Crystal	Symmetry	System	Theory	Volume [Å³/atom]	experiment
BaNaO6TaZr	F-43m	-	optB88-vdW	13.9	-
As2GaIn	P3m1	-	PET-OMAD-S (machine-learned potential)	25.5	-
B1 MgO	-	at p = 1.5 GPa	PET-OMat-S (machine-learned potential)	9.5	MgO (Fm-3m) at ambient pressure: volume 9.44 Å³/atom (diffraction)
tetragonal O3PbTi	-	under biaxial strain of +2.4% in the (001) plane	DFT (PBEsol)	12.6	unstrained O3PbTi (P4mm): volume 12.66 Å³/atom (90 K, diffraction)
BiGeMg10	C2	-	MACE-MPA-0 (machine-learned potential)	22.9	-
CoCu	Pm-3m	-	DFT (PBE)	11.4	-
O3Rb2Te	C2/m	under biaxial strain of -1% in the (010) plane	DFT (PBEsol)	22.8	unstrained O3Rb2Te (C2/m): volume 22.73 Å³/atom (diffraction)
AsTi	Fm-3m	under biaxial strain of -3% in the (001) plane	PET-OMat-S (machine-learned potential)	16.6	-
HfSi8TaTi6	Pmm2	-	DFT (PBE)	15.2	-
MnP-type GeNi	-	under uniaxial strain of +1.6% in the [100] direction	DFT (PBEsol)	13.2	unstrained GeNi (Pnma): volume 13.40 Å³/atom (diffraction)
AlGaP2	R3m	under biaxial strain of -1.5% in the (11-20) plane	DFT (PBEsol)	19.9	-
Ta	Im-3m	-	DFT (PBEsol)	17.7	volume 18.01 Å³/atom (diffraction)
Fe2CoPd	P4/mmm	-0.5% biaxial strain in the (001) plane	CHGNet 0.3.0 (machine-learned potential)	12.6	-
In2TeSe	P-6m2	+1.5% biaxial strain in the (0001) plane	r2SCAN+D3(BJ)	33.5	-
AsBa8PSb2	Amm2	-	MACE-MPA-0 (machine-learned potential)	40.5	-
C7HfTa6	Immm	-	PET-OMAD-S (machine-learned potential)	11.1	-
NaNbSe2	P63/mmc	-	DFT (PBE)	20.7	volume 20.10 Å³/atom (diffraction)
PtPdSn8	C222	+1% uniaxial strain along [100]	DFT (PBE)	24.8	-
LaCuNCl	R3m	at 6 GPa	PET-MAD-S 1.6 (machine-learned potential)	21.2	-
inverse spinel Ga2MgO4	Imma	-	PET-OMAD-S (machine-learned potential)	10.2	-
α-P2Zn3	-	under uniaxial strain of +0.8% in the [100] direction	SevenNet-l3i5 (machine-learned potential)	19.0	unstrained P2Zn3 (P42/nmc): volume 18.59 Å³/atom (diffraction)
NbCd3	Pm-3m	-	MACE-MPA-0 (machine-learned potential)	19.5	volume 18.72 Å³/atom (diffraction)
Hf3TiN4	R-3m	-	PET-MAD-S 1.6 (machine-learned potential)	11.1	-
Ge2STe	Pm	-	MACE-MPA-0 (machine-learned potential)	25.2	-